- In2Ga6Se7S (Cm): LDA theoretical direct gap Eg,dir 0.679 eV
- LiRhS2 (P-3m1), (10-10) face, d_slab = 9.3 Å: r²SCAN (remark: doubtful: the gap is so narrow that the bands may be crossed or inverted) theoretical direct gap Eg,dir 0.040 eV
- Sr2LuNbO6 (P21/c), (010) surface, 5.8 Å film: r²SCAN theoretical direct gap Eg,dir 3.542 eV
- ordered Mg0.5Hg0.5S (R-3m), (11-20) face, d_slab = 3.9 Å: r²SCAN theoretical direct gap Eg,dir 3.158 eV
- SrYCuS3 (P21/m), (010) face, d_slab = 3.9 Å: HISS theoretical direct gap Eg,dir 3.357 eV
- ordered Mg0.25Hg0.75Te (R3m), (11-20) face, d_slab = 9.2 Å: HSE06 theoretical direct gap Eg,dir 1.652 eV
- LaH2I (R-3m), sheet, 2 layers: MGGAC theoretical direct gap Eg,dir 3.332 eV
- MgNiO3 (R-3), (0001) face, d_slab = 9.0 Å: GW (G0W0 from r2SCAN) theoretical direct gap Eg,dir 3.469 eV
- ScSb3Se4Te2 (Cm), sheet, 2 layers: HSE06 theoretical direct gap Eg,dir 0.560 eV
- NaHS (sodium sulfhydrate) (R3m), (11-20) face, d_slab = 19.9 Å: r²SCAN theoretical direct gap Eg,dir 3.868 eV
- ordered InTe0.5Se0.5 (P-3m1): GW (G0W0 from r2SCAN) theoretical direct gap Eg,dir 1.143 eV
- Y4Ga2O (I4/mmm), (100) face, d_slab = 4.5 Å: HSE06 theoretical direct gap Eg,dir 0.257 eV
- Cs2SnHgBr6 (R-3), (11-20) face, d_slab = 12.0 Å: HISS theoretical direct gap Eg,dir 2.543 eV
- RaAg2SnSe4 (I222), (100) face, d_slab = 10.5 Å: HSE06 (remark: doubtful: the cells may differ in a second way, such as a distortion that only some of them made, so their differences needn't come from the stated change) theoretical direct gap Eg,dir 1.585 eV
- TaN (tantalum(III) nitride) (I41md), (110) face, d_slab = 17.4 Å: HISS+SOC theoretical direct gap Eg,dir 0.927 eV
- BaSbSe2F (P21/c), two-dimensional (2D) nanosheet, N = 2 layers: r2SCAN+D3(BJ) theoretical direct gap Eg,dir 1.498 eV
- ScInSe2 (R3m): HSE06 theoretical direct gap Eg,dir 1.859 eV
- BaO3 (Aea2), (010) face, d_slab = 7.1 Å: HSE06 theoretical direct gap Eg,dir 4.323 eV
- Pb2HgO2Cl2 (C2/m), (010) face, d_slab = 3.9 Å: GGA-PBEsol theoretical direct gap Eg,dir 3.028 eV
- KTlCl4 (I41/a), (001) surface, 3.8 Å film: HSE06 theoretical direct gap Eg,dir 4.666 eV
- ordered YAs0.2Sb0.8 (I4/mmm), (100) face, d_slab = 4.3 Å: HSE06 theoretical direct gap Eg,dir 1.594 eV
- BeAs2 (P21/c), (100) face, d_slab = 8.4 Å: mTASK theoretical direct gap Eg,dir 1.952 eV
- YTaN2O (Pnma), (110) face, d_slab = 9.2 Å: HSE06 theoretical direct gap Eg,dir 3.063 eV; vs measured: bulk YTaN2O (alloy, Pnma): band gap 2.1 eV (diffuse reflectance)
- CsRbPdS2 (Imm2), (100) face, d_slab = 11.0 Å: r2SCAN+SOC theoretical direct gap Eg,dir 0.748 eV